V<sub>0.75</sub>Rh<sub>0.25</sub>O<sub>2</sub> (Pmma, #51), random solid solution
functional: r²SCAN+U
remark: The cell didn't keep the structure that is given, since the atoms of one kind of site moved 0.17 Å together, so its values are those of a distorted form
cell volume per atom: 10.0 A^3/atom

ordered Mg<sub>0.5</sub>Zn<sub>0.5</sub>Se (Cm, #8)
functional: r²SCAN+rVV10
cell volume per atom: 24.2 A^3/atom

ordered Zr<sub>2</sub>Ge<sub>0.5</sub>Si<sub>0.5</sub> (P4/mcc, #124)
functional: r²SCAN
cell volume per atom: 19.7 A^3/atom

CuSeO<sub>4</sub> (P2<sub>1</sub>/m, #11)
functional: r²SCAN
cell volume per atom: 12.2 A^3/atom

YPSe<sub>2</sub>S<sub>2</sub> (P-1, #2)
functional: r²SCAN+rVV10
cell volume per atom: 24.9 A^3/atom

Ni2FeO4 (Fd-3m)
functional: r²SCAN
cell volume per atom: 9.8 A^3/atom

Zr(O<sub>0.969</sub>Te<sub>0.031</sub>)<sub>2</sub> (P2<sub>1</sub>/c, #14), random solid solution
functional: r²SCAN
remark: The cell didn't keep the structure that is given, since its atoms moved up to 0.9 Å from their sites, so its values are those of a distorted form
cell volume per atom: 12.4 A^3/atom

MnTi<sub>2</sub>Se<sub>6</sub> (C2/m, #12)
functional: r²SCAN+rVV10
cell volume per atom: 21.9 A^3/atom

BaCaPtAl (R3m, #160)
functional: r²SCAN+rVV10
cell volume per atom: 32.7 A^3/atom

Co0.5Zn0.5PtF6 (R-3), random alloy
functional: r²SCAN+U
cell volume per atom: 12.3 A^3/atom

GaAl<sub>2</sub>Te<sub>3</sub> (C2/m, #12)
functional: r²SCAN+rVV10
cell volume per atom: 31.2 A^3/atom

Pb<sub>0.873</sub>Sn<sub>0.127</sub>S (Fm-3m, #225), random solid solution
functional: r²SCAN+rVV10
cell volume per atom: 26.0 A^3/atom

h-YInO<sub>3</sub>
functional: r²SCAN
cell volume per atom: 14.0 A^3/atom
experiment: volume 13.86 Å³/atom (diffraction)

ThTeSeI2 (C2/m)
functional: r²SCAN+rVV10
cell volume per atom: 38.4 A^3/atom

Cu<sub>2</sub>Cd<sub>0.5</sub>Co<sub>0.5</sub>SnS<sub>4</sub> (I-42m, #121), random solid solution
functional: r²SCAN
cell volume per atom: 20.3 A^3/atom

Hg<sub>0.867</sub>Pd<sub>0.133</sub>Se (F-43m, #216), random solid solution
functional: r²SCAN+rVV10
cell volume per atom: 27.9 A^3/atom